beta-Si<sub>3</sub>N<sub>4</sub> (0001) surface, 4.4-Å-thick slab by DFT-HSE06 -> CBM depth below vacuum 4.10 eV; vs lab value: Si3N4 (amorphous): electron affinity = 2.1 eV
alpha-Sn [Fd-3m], (110) surface, 11.7 Å film, hydrogen-capped by DFT-PBE -> CBM depth below vacuum 4.45 eV
monoclinic B<sub>2</sub>NAs (010) surface [No. 12], 5.3-Å-thick slab by DFT-r2SCAN -> CBM depth below vacuum 5.09 eV
trigonal Na<sub>2</sub>LiF<sub>3</sub> (sodium lithium fluoride) [No. 164], (10-10) facet, 5.5-Å-thick slab by WC -> CBM depth below vacuum 1.28 eV
rocksalt NaBr (001) surface, 11.9-Å-thick slab by DFT-PBEsol -> CBM depth below vacuum 2.17 eV; vs lab value: NaBr (Fm-3m): electron affinity = 0.4 eV (experimental parameter quoted from the review by Poole et al.)
R8 Si [R-3], (10-11) surface, 5.8 Å film, hydrogen-capped by DFT (LDA) -> CBM depth below vacuum 3.58 eV
zinc-blende SiGe [F-43m], (110) surface, 3.9 Å film, hydrogen-capped by revPBE -> CBM depth below vacuum 2.72 eV
α-PtO2 [P-3m1], sheet, 4 layers by revTPSS -> CBM depth below vacuum 5.43 eV
In<sub>2</sub>Ga<sub>4</sub>SeS<sub>5</sub>, Zn atom occupying a Ga lattice site (site 1 of 4) in a sheet, sublattice concentration 1/12 by DFT-PBEsol -> CBM depth below vacuum 5.57 eV
In2BrI [Amm2], sheet, 1 layer by rev-vdW-DF2 (remark: doubtful) -> CBM depth below vacuum 2.88 eV
monoclinic TiGe<sub>2</sub>O<sub>6</sub> (001) surface [No. 15], 5.2-Å-thick slab by DFT-PBEsol -> CBM depth below vacuum 4.72 eV
γ-CuBr [F-43m], (110) surface, 10.1 Å film by DFT-HSE06 -> CBM depth below vacuum 3.64 eV
quartz (SiO<sub>2</sub>) [No. 154], (0001) facet, 7.4-Å-thick slab by LAK -> CBM depth below vacuum 4.74 eV; vs lab value: SiO2 (phase not stated): electron affinity = 0.9 eV
rhombohedral Ga<sub>2</sub>Al<sub>3</sub>AsSb<sub>4</sub> (11-20) surface [No. 160], 8.6-Å-thick slab by PBEsol+D3 -> CBM depth below vacuum 4.02 eV
tetragonal Cd<sub>2</sub>MgSe<sub>3</sub> (cadmium magnesium selenide) [No. 119], (100) facet, 4.3-Å-thick slab by DFT (LDA) -> CBM depth below vacuum 3.90 eV
WSSe [Cm], sheet, 2 layers by DFT-PBE (remark: doubtful) -> CBM depth below vacuum 3.90 eV
MgCd2Zn2Te5 [R3m], (11-20) surface, 8.9 Å film by DFT-r2SCAN -> CBM depth below vacuum 3.44 eV
w-BN (10-10) surface [No. 186], 8.8-Å-thick slab by HSEsol -> CBM depth below vacuum 2.07 eV; vs lab value: BN (cubic, F-43m): electron affinity = -0.3 eV
ScPdSb, (110) film, about 9 Å thick (on the ordered crystal's own axes) by DFT-HSE06 -> CBM depth below vacuum 3.51 eV
CaBr2, neutral Br vacancy in a sheet, 36-atom cell by DFT-r2SCAN (remark: doubtful) -> CBM depth below vacuum 2.87 eV
trigonal Ge<sub>2</sub>SiC (11-20) surface [No. 156], 8.7-Å-thick slab by DFT-PBEsol -> CBM depth below vacuum 4.47 eV
trigonal BaMg<sub>2</sub>P<sub>2</sub> (barium magnesium phosphide) [No. 164], (11-20) facet, 6.6-Å-thick slab by DFT-PBE -> CBM depth below vacuum 2.99 eV
ilmenite CdSnO<sub>3</sub> (0001) surface, 10.0-Å-thick slab by DFT-PBEsol -> CBM depth below vacuum 4.82 eV
tetragonal BaCdSbF (100) surface [No. 129], 4.6-Å-thick slab by PBE+D3(BJ) -> CBM depth below vacuum 2.99 eV
MoWTe4 [C2/m], sheet, 2 layers by DFT (LDA) -> CBM depth below vacuum 4.11 eV
AgP<sub>2</sub>BiS<sub>6</sub>, isolated sheet by DFT-PBEsol (remark: doubtful) -> CBM depth below vacuum 4.23 eV
ScBi<sub>2</sub>SbTe<sub>6</sub>, Ga atom occupying a Bi lattice site (site 2 of 2) in a sheet, sublattice concentration 1/4 by HSEsol (remark: doubtful) -> CBM depth below vacuum 4.26 eV
rhombohedral ZnSnCTe (11-20) surface [No. 160], 3.8-Å-thick slab by DFT (LDA) -> CBM depth below vacuum 4.61 eV
3R-MoS2 [R3m], sheet, 2 layers by HSE06@PBE (remark: doubtful) -> CBM depth below vacuum 3.86 eV; vs lab value: MoS2 (P63/mmc): electron affinity = 4 eV
orthorhombic PbBr<sub>2</sub> (lead bromide) [No. 64], isolated sheet, number of layers: 2 by DFT (LDA) -> CBM depth below vacuum 4.66 eV
trigonal Zn<sub>2</sub>AsI (11-20) surface [No. 156], 6.2-Å-thick slab by HSE06@PBE -> CBM depth below vacuum 3.27 eV
cubic CaHF (110) surface [No. 216], 9.7-Å-thick slab by HSE06@PBE -> CBM depth below vacuum 0.79 eV